DFT results

* intermetallic Nb10CoRh (space group C2/m), (100) plane strained biaxially by +3%: r²SCAN lowest zone-center optical phonon frequency (negative if imaginary) -78.12 cm^-1
* InAlAsBi (space group P-4m2): PET-MAD-S 1.6 (machine-learned potential) lowest zone-center optical phonon frequency (negative if imaginary) 35.54 cm^-1, mean phonon thermal conductivity κ_ph at a temperature of 300 K 7.125 W m⁻¹ K⁻¹, 300 K lattice thermal conductivity (LTC) transverse to the c axis 8.498 W m⁻¹ K⁻¹, lattice thermal conductivity κ_L along c at 300 K 4.379 W m⁻¹ K⁻¹, orientation-averaged phonon thermal conductivity at 300 K for isotopically pure material 7.129 W m⁻¹ K⁻¹
* ordered Mg0.25Cd0.5Hg0.25Se (space group Amm2): PET-OMat-S+D3(BJ) (machine-learned potential) formation energy -0.61 eV atom⁻¹
* chalcopyrite MgGeP2: HSE06 computed electronic band gap 2.12 eV; vs measured: MgGeP2 (sphalerite, F-43m): band gap 2.0 eV
* Fe2Na2OSe2 (space group I4/mmm): CHGNet 0.3.0 (machine-learned potential) (remark: without LO-TO splitting) highest-frequency Γ mode without LO–TO splitting 393 cm^-1
* cesium sodium rhodium fluoride (Cs2NaRhF6) (space group Fm-3m): r²SCAN computed lowest direct band-gap energy E_dir 2.531 eV
* AlB2-type VB2 (space group P6/mmm): HISS computed electronic band gap 0.00 eV; vs measured: band gap 0 eV (a metal, no gap)
* intermetallic Nb2NiAl3 (space group P63/mmc): r²SCAN 300 K lattice-scattering resistivity in the basal plane 34.48 μΩ·cm, phonon-induced electrical resistivity in the c direction at 300 K 8.914 μΩ·cm, total EPC strength λ 0.134, mean free path of electrons at 300 K 15.56 nm
* Hf2Nb2CN3 (space group P4mm): PBEsol D(E) averaged from about 0.2 eV below to about 0.2 eV above E_F 0.325 states/eV per atom
* CaPb2SnTe4 (space group P4/mmm), +2.4% biaxial strain in the (001) plane: r²SCAN mean atomic volume 35.4 Å3/atom
* Mg3HgTe4 (space group P-43m), +1.5% uniaxial strain along [001]: r²SCAN+D3(BJ) energy difference ΔE with respect to the unstrained lattice 0.496 meV atom⁻¹, applied uniaxial stress (σ > 0 for tension) 0.353 GPa
* BiAgCs2Cl6 double perovskite (space group Fm-3m): r²SCAN+D3(BJ)-ATM (remark: without LO-TO splitting) highest-frequency Γ mode without LO–TO splitting 282 cm^-1; vs measured: highest zone-centre phonon 282 cm⁻¹ (powder, Raman)
* strontium tin carbide (SrSnC) (space group P4/nmm), in the SrSnN lattice: HSE12s D(E) averaged from about 0.2 eV below to about 0.2 eV above E_F 0.253 states/eV per atom
* BiSc6As2Se3 (space group C2/m): WC D(E) averaged from about 0.4 eV below to about 0.4 eV above E_F 0.468 states/eV per atom
* NbReMo2Se8 (space group Pmm2): HSE06+D3(BJ) mean atomic volume 18.7 Å3/atom
* ordered NbNiSi0.25Ge0.75 (space group I4mm), +1.5% uniaxial deformation along [110], cell otherwise fixed: optB88-vdW D(E) averaged from about 0.4 eV below to about 0.4 eV above E_F 0.735 states/eV per atom
* ordered Rb0.5K0.5TlCl2 (space group P2/m): HSE06 lattice parameter along the a axis 7.980 Å, unit-cell edge length b 4.605 Å, cell parameter along the c axis 7.983 Å, calculated density 4.053 g/cm³, average nearest-neighbor distance ⟨d_NN⟩ 3.239 Å, β (conventional cell) 109.4 °
* ordered ZnGe0.5Si0.5P2 (space group I-4): r²SCAN m_e* 0.51 mₑ
* zinc cadmium selenide (ZnCd2Se3) (space group P3m1): r²SCAN (remark: without LO-TO splitting) highest-frequency Γ mode without LO–TO splitting 231 cm^-1
* intermetallic RePd2 (space group Cmcm), in the ReNi2 lattice: CHGNet 0.3.0 (machine-learned potential) lowest zone-center optical phonon frequency (negative if imaginary) 130.1 cm^-1
* intermetallic Sc2AuIn (space group P4/mmm): HSE06 computed electronic band gap 0.00 eV
* BaSrAuP (space group F-43m): PBEsol (remark: doubtful) mean electronic dielectric constant ε_∞ 21.00, mean phonon thermal conductivity κ_ph at a temperature of 300 K 1.000 W m⁻¹ K⁻¹, orientation-averaged phonon thermal conductivity at 300 K for isotopically pure material 1.002 W m⁻¹ K⁻¹, orientationally averaged refractive index in the long-wavelength limit 4.583
* intermetallic LaScPd2 (space group P4/mmm): r²SCAN+SOC formation energy -0.81 eV atom⁻¹
* hafnium tin antimonide (Hf2SnSb3) (space group P-4m2), (100) plane strained biaxially by +2.25%: PBEsol mean atomic volume 23.7 Å3/atom